Formula	Space group	Method	Result	experiment
Y2RuPt	P4/mmm	r²SCAN	electronic density of states at the Fermi level N(EF) 0.35 per eV per atom	-
copper silver sulfide	Pnma	HSE	computed band gap 1.22 eV	AgCuS (room-temperature orthorhombic (beta), Cmc21): band gap = 0.9 eV (optical diffuse reflectance)
Zn7GaAl4	P-3m1	r²SCAN	per-atom electron population of the occupied Zn(3d) states 10; band center ε_3d − EF of occupied Zn states -7.95 eV; per-atom electron population of the occupied Ga(4s) states 1.3; band center ε_4s − EF of occupied Ga states -6.04 eV; per-atom electron population of the occupied Ga(4p) states 2.5; band center ε_4p − EF of occupied Ga states -4.56 eV	-
Zr10Ga6C	P-31m	r²SCAN	volume 19.2 Å³/atom	-